First-principles data

When TmNi3Zn9 (C2/m) is calculated with r2SCAN meta-GGA, the volume is 13.9 Å³/atom. When ZrIrSn (P-62m) is calculated with r2SCAN meta-GGA, the volume is 19.3 Å³/atom. Measurements on ZrIrSn (P-62m) find a volume of 18.88 Å³/atom (diffraction). When LiSr2ReN4 (P21/m) is calculated with r2SCAN meta-GGA, the electronic permittivity by r2SCAN is 4.87. We ran r2SCANh on a neutral B monovacancy (V_B) in B2 S6 Sr3 (C2/c) and found that its change of the net moment by a vacancy is 1 μB. We ran r2SCAN meta-GGA on the (001) face of Co2 Ho1 Si2 (I4/mmm) (treated as non-magnetic) and found that its surface energy is 1.88 J/m2. When TiHg (P4/mmm) is calculated with revTPSS (remark: the magnetic order is undecided), the largest atomic moment is 0.79 μB, the magnetisation is 0.00 T, the size of the spin polarisation at Fermi level is 0.00 % and the lead of parallel spins over the best other order is -1 meV per magnetic atom. When Li5Sr3Cd2 (P4/mbm) is calculated with r2SCAN+rVV10, the bulk modulus is 19 GPa. We ran PBE0 on Zr15O29(TeO3) (P1) and found that its volume is 11.8 Å³/atom. When the (100) face of Co3 Mn1 (Pmmn) is calculated with r2SCAN meta-GGA, the adsorption energy of O by r2SCAN is -0.61 eV. When As7 Hf1 In24 Se24 (P1) is calculated with r2SCAN+rVV10, the shear modulus is 15 GPa and the Young's modulus is 38 GPa. We ran r2SCAN meta-GGA on the (11-23) surface of Mg2Ni3P (R-3m) (no spin) and found that its surface energy is 1.55 J/m2. We ran r2SCAN meta-GGA on the (101̄2) face of Al1 Cs6 K3 Sb4 (P6₃/mmc) (remark: on (10−12), C next to Cs, H to Sb) and found that its energy of CH4's fragments side by side in r2SCAN is 0.76 eV.